PdV2O6 in P-1
functional: r2SCAN+U+rVV10
modulus of rigidity: 56 GPa
E-modulus: 145 GPa

tetragonal Pt₄Au₃In in P4/mmm
functional: r2SCAN meta-GGA
formation energy: -0.15 eV/atom

triclinic Pd₂PtCu₄ in P1̄
functional: r2SCAN meta-GGA
density: 12.05 g cm⁻³
ΔE vs. competing phases: 9 meV atom⁻¹
E_coh per atom: 4.34 eV/atom
electronic DOS g(EF): 0.30 per eV per atom

monoclinic Lu₆Y₆Ni₂CuGa₃Ge₆ in P2₁/m
functional: DFT (PBEsol)
computed band-gap energy: 0.00 eV

MgSnP2 in I-42d, (103) surface
functional: r2SCAN+rVV10
γ_surf: 0.97 J m-2

rhombohedral AlCrF₆ in R3̄
functional: r2SCAN meta-GGA
density: 3.58 g cm⁻³
ΔE vs. competing phases: 8 meV atom⁻¹
E_coh per atom: 5.02 eV/atom

NaSr3CrRu2ReO16 in P-4m2
functional: r2SCAN meta-GGA
average surface energy of the equilibrium crystal shape: 0.36 J m-2
relative area of the most exposed facet family in the Wulff construction: 76 %
flatness of the Wulff construction: 1
formation energy of a 5 nm nanoparticle: -1.952 eV/atom

LiMnPO4 in Cmcm
functional: r2SCAN meta-GGA
largest local moment: 4.20 Bohr magnetons
magnetisation μ0M: 0.00 T
energy change from FM to the most stable non-FM ordering: -23 meV per magnetic atom
measured: LiMnPO4 (Pnma): ordered moment = 4.29 μB (for Mn)

monoclinic Mn₃O₂(TeO₃)₂ in C2
functional: r2SCAN+rVV10
computed band-gap energy: 0.10 eV

cubic MgTiN₂ in Fd3̄m
functional: r2SCAN meta-GGA
computed band-gap energy: 0.37 eV

monoclinic Sc₃ThHfCN₄ in C2/m
functional: r2SCAN meta-GGA
formation energy: -1.77 eV/atom

orthorhombic VMo₂Si₆ (111) in C222
functional: r2SCAN meta-GGA
γ_surf: 2.19 J m-2

Hf3Nb4C5 in P-1
functional: r2SCAN meta-GGA
modulus of rigidity: 128 GPa
E-modulus: 319 GPa

cubic Hf₂SnN₄ in Fd3̄m
functional: r2SCAN meta-GGA
formation energy: -1.22 eV/atom

monoclinic MgVSi₂O₆ in C2/c
functional: r2SCAN meta-GGA
atomic volume: 10.3 Å³ per atom

monoclinic Be₂Te₃O₈ in C2/c
functional: HSE06 hybrid DFT
computed band-gap energy: 4.62 eV